Calculated properties

With SevenNet-l3i5 (machine-learned potential), we obtain for MoRe$_{3}$S$_{4}$Te$_{4}$ (R3m, no. 160) (-1.5% biaxial strain in the (0001) plane) an average volume per atom of 22.1 A^3/atom.
When FeVO4 (P-1) is measured, the ordered moment is 4.51 μB (for Fe, the largest of three sites, along the ellipse's major axis, at 2 K, by neutron diffraction). With DFT-LDA, we obtain for FeVO$_{4}$ (iron vanadate) (Cmmm, no. 65) an electronic density of states near the Fermi level (within about 0.2 eV) of 0.745 states/eV per atom, a spin polarisation in the vicinity of the Fermi level of -57.37 % and a maximum local spin moment of 1.237 μ_B.
With EAM (force field), we obtain for Fe7Pt8Pd (Cmmm) an average volume per atom of 13.1 A^3/atom.
With DFT (PBEsol), we obtain for Li$_{2}$NbO$_{6}$Ta (R3, no. 146) (-1.5% uniaxial strain along [0001]) a mean ε$_{trans}$ of 0.437 %.
With r2SCAN+rVV10, we obtain for Ba$_{2}$CeS$_{6}$W (P4/mmm, no. 123) (remark: doubtful) an electronic density of states near the Fermi level (within about 0.2 eV) of 0.464 states/eV per atom.
With PW91, we obtain for SrMgF$_{4}$ (strontium magnesium fluoride) (Cmc2$_{1}$, no. 36) a computed band gap of 6.76 eV.
Measurements on C (Fd-3m) find a bulk modulus of 441.8 GPa (diamond, single crystal, ultrasonic measurement). Calculations on cubic diamond (carbon) with Tersoff (force field) yield a K$_{0}$ of 446 GPa.
With PET-OMat-S (machine-learned potential), we obtain for Mn$_{2}$S$_{3}$Zn (C2/m, no. 12) (C2/m order) (remark: not the ground state) an enthalpy of formation of -0.51 eV atom⁻¹.